crystal  symmetry  case  functional  remark  result  expt.
monoclinic InCuSrSe3  P21/m, No. 11  neutral Cu monovacancy, calculated in a cell of 24 atoms  r2SCAN+D3(BJ)  doubtful  cell spin magnetic moment 0.333 Bohr magnetons; maximum local spin moment 0.051 Bohr magnetons  -
monoclinic BiSrO2Br  P21/m, No. 11  -  r2SCAN+rVV10  -  cell volume per atom 22.7 Å³/atom  BiSrO2Br (Cmcm): volume 20.88 Å³/atom (diffraction)
Ba4SrGaAl5  P-6m2  neutral Ga vacancy, 44-atom cell  r2SCAN+SOC  -  density of electronic states g(E) within roughly 0.4 eV on either side of the Fermi level 0.560 states/eV per atom  -
4Hb-tantalum disulfide  -  sheet, 1-layer slab  HSE06+D3(BJ)  -  computed band-gap energy 0.00 eV  -
cubic CuTi3  Pm-3n, No. 223  neutral interstitial B atom, calculated in a cell of 32 atoms  DFT (PBEsol)  -  density of electronic states g(E) within roughly 0.4 eV on either side of the Fermi level 1.122 states/eV per atom  -
tetragonal ZnTiZr4  P4/mmm, No. 123  -  SG4  doubtful: it includes the strain energy of another functional's geometry  ΔE_f -0.05 eV atom⁻¹  -
orthorhombic SnGe3Si  Imm2, No. 44  neutral Si monovacancy (site 1 of 2), calculated in a cell of 30 atoms  HSE06 hybrid DFT  -  density of electronic states g(E) within roughly 0.4 eV on either side of the Fermi level 0.153 states/eV per atom  -
triclinic AuAsTe  P-1, No. 2  (001) surface, thickness t = 12.1 Å  HSE06 hybrid DFT  -  vacuum work function 4.76 eV  -
Y3AsS2  P-3m1  (11-20) surface, 5.9 Å film  HSE06 hybrid DFT  -  density of electronic states g(E) within roughly 0.2 eV on either side of the Fermi level 0.280 states/eV per atom  -
WAg2Se4  -  sheet  HSE06 hybrid DFT  -  electron affinity 3.73 eV  -
monoclinic Nb2LuLaO8  P2, No. 3  neutral O monovacancy (site 2 of 4), calculated in a cell of 24 atoms  r2SCAN meta-GGA  -  largest displacement magnitude among host-lattice atoms 0.159 Å  -
orthorhombic PtFeSr4O8  Cmmm, No. 65  -  HSE06 hybrid DFT  -  maximum local spin moment 3.584 Bohr magnetons  -
CaMgS2  Cmcm  (001) surface, 13.7 Å film  DFT (PBEsol)  -  electron affinity 2.08 eV  -
orthorhombic lead hexafluorozirconate (PbZrF6)  Cmme, No. 67  (110) surface, thickness t = 9.3 Å  DFT (PBEsol)  -  surface energy 0.33 J m-2  -
Ga2GeS  I-42d  (110) surface, 15.8 Å film  DFT (PBEsol)  -  computed direct band gap 0.912 eV  -
tetragonal MgCaSb  I4/mmm, No. 139  Sc dopant on a Ca site, 1 out of 18  DFT (PBEsol)  -  substitutional energy 0.44 eV  -
tetragonal Cu8Cr  I4/mmm, No. 139  (001) surface, thickness t = 3.6 Å  HSEsol  -  density of electronic states g(E) within roughly 0.2 eV on either side of the Fermi level 0.298 states/eV per atom; maximum local spin moment 4.073 Bohr magnetons  -
tetragonal In2AgNaTe4  I-42m, No. 121  -  DFT (PBEsol)  -  cell volume per atom 34.9 Å³/atom  -
Nb4VC5  C2/m  (110) surface, 11.8 Å film  HSE06 hybrid DFT  -  vacuum work function 3.52 eV  -
orthorhombic Zn2NBr  Pna21, No. 33  C dopant on a N site, 1 out of 8  DFT-LDA  -  cell spin magnetic moment 1 Bohr magnetons; maximum local spin moment 0.607 Bohr magnetons  -
tetragonal Au3MgBa2Ge4  P-4m2, No. 115  Bi dopant on a Ge site (site 1 of 3), 1 out of 16  SOGGA  doubtful: it includes the strain energy of another functional's geometry  substitutional energy 0.44 eV  -
ScTe  P63/mmc  Pb substituting for Sc, 1 in 16  DFT (PBEsol)  -  substitutional energy 2.68 eV  -
3R-molybdenum disulfide  R3m, No. 160  Sb dopant on a S site (site 2 of 2), 1 out of 32  HSE06+D3(BJ)  doubtful: it includes the strain energy of another functional's geometry  substitutional energy 2.65 eV  -
tetragonal AlGa2LaMg  I-4m2, No. 119  (100) surface, thickness t = 8.6 Å  DFT-LDA  -  density of electronic states g(E) within roughly 0.2 eV on either side of the Fermi level 0.554 states/eV per atom  -